Computed values

TiVCo₂Si₂ (Pmn2₁, no. 31) / DFT (PBEsol) / density of states within about 0.4 eV of the Fermi energy: 0.808 states/eV per atom
molybdenum tetraphosphide (C2/c, no. 15), (001) surface plane, t_film = 8.1 Å / MACE-MPA-0 (machine-learned potential) / γ_surf: 0.94 J/m^2
Nb₂TaCN₂ (I4mm, no. 107), (110) surface plane, t_film = 4.4 Å / r2SCAN meta-GGA / WF: 3.25 eV
NbMnP (Pnma, no. 62), (010) surface plane, t_film = 3.6 Å / DFT (PBEsol) / γ_surf: 2.78 J/m^2
fluorite-type platinum dialuminide, substitutional tin impurity at the aluminum site, 1-in-16 replacement / DFT-LDA (remark: doubtful: it includes the strain energy of another functional's geometry) / substitutional energy: 0.71 eV
SnGe₇Si₄ (P3m1, no. 156) / HSE06 hybrid DFT / calculated largest gap near EF: 0.396 eV / calculated ε(lowest unoccupied) − ε(highest occupied): 0.396 eV
GeSi₃O₈ (Cmmm, no. 65), substitutional aluminum impurity at the germanium site, 1-in-4 replacement / DFT (PBE) / substitutional energy: -2.48 eV
HgCd2SeTe2 (I-4m2), (100) surface, 6.9 Å film / revPBE+D3 / ionisation energy: 5.11 eV
Pb₂SnS₂Te (C2, no. 5) / PET-OMat-S (machine-learned potential) / V/N: 29.3 A^3/atom
CoMn (Pm3̄m, no. 221), (110) surface plane, t_film = 6.0 Å / DFT (PBE) / calculated electronic band gap: 0.00 eV
Pb₂SSe (R3̄m, no. 166), (112̄0) surface plane, t_film = 4.3 Å / HSE06 hybrid DFT / calculated min. direct gap: 2.498 eV; vs measured: bulk PbS0.5Se0.5 (alloy, Fm-3m): band gap 0.33 eV (300 K)
TiGeSi (C2/c, no. 15), (001) surface plane, t_film = 6.5 Å / DFT (PBE) / γ_surf: 1.69 J/m^2
Ga₂AlSb₃ (P3m1, no. 156), (112̄0) surface plane, t_film = 8.8 Å / r2SCAN meta-GGA / calculated min. direct gap: 1.334 eV
Ga₃PAsSb (Imm2, no. 44), (100) surface plane, t_film = 10.1 Å / PET-OMat-S+D3(BJ) (machine-learned potential) / γ_surf: 0.75 J/m^2
YbZrSi₂ (Amm2, no. 38) / MACE-MPA-0 (machine-learned potential) / lowest zone-center optical phonon frequency (negative if imaginary): 123.5 cm^-1
hafnium titanate (P2/c, no. 13) / r2SCAN meta-GGA / calculated min. direct gap: 3.318 eV